- CrSi in P6$_{3}$/mmc, (0001)-layered antiferromagnetic order: DFT (PBE) net magnetic moment 0.00 μB/atom
- TiNb$_{5}$N$_{6}$ in Cmmm: SCAN density of states within about 0.4 eV of the Fermi level 0.450 states/eV per atom
- NbPt2S2Te4 in P3m1, -1% biaxial strain in the (0001) plane: PBE+D3(BJ) strain normal to the (0001) plane 1.571 %
- TiSi$_{2}$C$_{3}$ in P3m1, +3% [0001] uniaxial strain: HSE06 hybrid DFT calculated smallest direct gap 1.848 eV
- face-centered cubic Al: DFT (PBEsol) volume 16.2 Å³/atom; vs experimental value: volume 16.41 Å³/atom (diffraction)
- Na$_{2}$TaNbO$_{6}$ in R3: SevenNet-l3i5+D3(BJ) (machine-learned potential) (remark: without LO-TO splitting) highest zone-center phonon frequency 905 cm-1
- alpha-WO$_{3}$ in P4/nmm: DFT (PBE) (remark: doubtful) mean electron effective mass 0.25 m_e; vs experimental value: WO3 (P21/c): electron mass 0.9 m_e (298 K, approximate value)
- MoCrB$_{8}$ in C2/m, at 6 gigapascals: DFT (PBE) lattice constant a 7.420 Å, lattice constant b 2.885 Å, lattice constant c 7.397 Å, density 4.971 g/cm³, mean distance to the nearest neighbour 1.821 Å, shortest distance from Mo to its first shell of neighbours 2.165 Å